YBiO3 in R3c | LDA | volume 15.0 Å³/atom
anti-ThCr2Si2-type Er2BiO2 in I4/mmm | SevenNet-l3i5 (machine-learned potential) | volume 20.0 Å³/atom
cadmium selenide (CdSe) in #225, at a pressure of 0.5 GPa | PBEsol | volume 22.2 Å³/atom [experiment: CdSe (P63mc) at ambient pressure: volume = 28.05 Å³/atom (diffraction)]
Ta-Mo-Pt compound TaMo2Pt in #40 | r2SCAN | volume 16.1 Å³/atom